* magnesium silicon arsenide in C222, No. 21, wavelength: 850, thickness: 600, diameter: 5, bias: 1.2, gap: HSE06, bands: hse06, shift: -0.3: HSE06, with r2SCAN's spin-orbit correction and a shift set by hand (remark: with an input set by hand) calculated band gap in the photodiode 1.24 eV
* V6CoGa in P4/mmm: DFT (r2SCAN) shear modulus 68 GPa, Young's modulus 173 GPa
* Ta5W4B2 in Cmmm, (151) surface: DFT (r2SCAN) surface energy 3.55 J/m²
* TiNbO4 in I4_1md, No. 109: HSE06, on the structure from r2SCAN+U electronic permittivity in HSE06 5.83
* W3MoSe8 in P-6m2, No. 187: hybrid DFT (HSE06) complexity factor of the holes in HSE06 2.5, hole mass in HSE06, in the lightest direction 0.49 mₑ, hole mass in HSE06, in the heaviest direction 4.57 mₑ, least vertical distance from the holes' band to the next, near its edge, in HSE06 0.00 eV, assured complexity factor of the holes in HSE06 0.9, assured density-of-states mass of the holes in HSE06 0.84 mₑ
* TlScSe2 in R-3m, No. 166, temperature: 900, carriers: electrons, doping: 19: AMSET, without screening, in r2SCAN with spin-orbit coupling mobility of electrons at 900 K by AMSET 2 cm²/(V s), Seebeck coefficient with 10¹⁹ electrons per cm³ at 900 K by AMSET -586 μV/K, peak power factor with electrons at 900 K by AMSET 12.4 μW/(cm K²)
* Li2PdH3 in C2/m, No. 12: DFT (r2SCAN) net moment 0.00 μB per atom
* SbS2 in C2/m: phonons at Γ and the response to a field (r2SCAN+rVV10) polar phonon's effective energy 27 meV
* Sc2TeSe in R3m, No. 160: DFT (r2SCAN) net moment 0.00 μB per atom
* CdAl2Te4 in Pmm2, No. 25, (120) facet: r2SCAN+rVV10 surface energy 0.45 J/m²
* fluorite-type nickel disilicide, (311) facet, spin-unpolarized: DFT (r2SCAN) work function 4.98 eV [expt.: NiSi2 (Fm-3m): work function = 5.03 eV]
* montroydite (mercuric oxide), carriers: electrons, per-atom: 0.1: DFT (r2SCAN) superconducting temperature with 0.1 electrons per atom in r2SCAN 0.2 K, superconducting temperature by anisotropic theory with 0.1 electrons per atom in r2SCAN 0.2 K, electron-phonon coupling λ with 0.1 electrons per atom in r2SCAN 0.32, logarithmic mean energy of the phonons that couple with 0.1 electrons per atom in r2SCAN 22.7 meV
* CsNiO2 in P6/mmm, No. 191: r2SCAN+U density 4.69 g/cm³, energy above competing phases 106 meV/atom
* Pb2Pd3O9 in I23, No. 197: r2SCAN, with independent particles film's extinction coefficient k at 365 nm 1.53, film's refractive index n at 365 nm 3.01
* CaIn2GeN4 in I-42m, No. 121: DFT (r2SCAN) energy of formation -0.41 eV per atom
* Zr6S in F222, (101) surface: DFT (r2SCAN) work function 3.63 eV
* LaBeSi in P63/mmc: DFT (r2SCAN) shear modulus 70 GPa, Young's modulus 164 GPa
* TlAgI2 in I4/mcm, No. 140: DD-RSH-CAM with spin-orbit coupling calculated excess of the least direct gap over the band gap by DD-RSH-CAM 0.00 eV
* Zn13Sb8As2 in C2, No. 5: DFT (r2SCAN) net moment 0.00 μB per atom
* MnNiSn in Cmcm, No. 63, (011) facet: DFT (r2SCAN) surface energy 1.11 J/m²
* triclinic CaGe2O5: r2SCAN+rVV10 volume 11.2 Å³ per atom [expt.: volume = 11.35 Å³/atom (diffraction)]
* Hg3Te2I2 in C2, (001) surface: r2SCAN+rVV10 surface energy 0.22 J/m²
* W6Fe7 μ phase, double counting: fixed, bands: r2scan, kelvin: 600: r2SCAN+DMFT at 600 K with a fixed double counting resistivity's change with a tenth of the assumed scattering rate 32 %, paramagnet's electronic thermal conductivity at 600 K by DMFT 19.6 W/(m K)
* YZr5N4 in C2/m, No. 12: DFT (r2SCAN) shear modulus 105 GPa, Young's modulus 263 GPa
* ThZr5Ge2O16 in P-42m, No. 111: DFT (r2SCAN) calculated band gap 4.45 eV
* ErPt2 in Fd-3m: DFT (r2SCAN) energy of formation -1.21 eV per atom [expt.: formation enthalpy = -323.3 kJ/mol (powder, direct synthesis calorimetry)]
* CrFeAl4 in P1: DFT (r2SCAN) energy of formation -0.14 eV per atom
* LiSr2UO4N in Cmme, No. 67: r2SCAN+U volume 15.2 Å³ per atom
* MnHg2In4Pb2 in C2/m, No. 12: DFT (r2SCAN) net moment 0.00 μB per atom
* RhNbO4 in I41md: hybrid DFT (HSE06) calculated least direct gap 2.52 eV
* ScAlBr6 in R3, No. 146: r2SCAN+rVV10 volume 28.5 Å³ per atom
* rock-salt barium selenide in Fm-3m, No. 225: r2SCAN+rVV10 net moment 0.00 μB per atom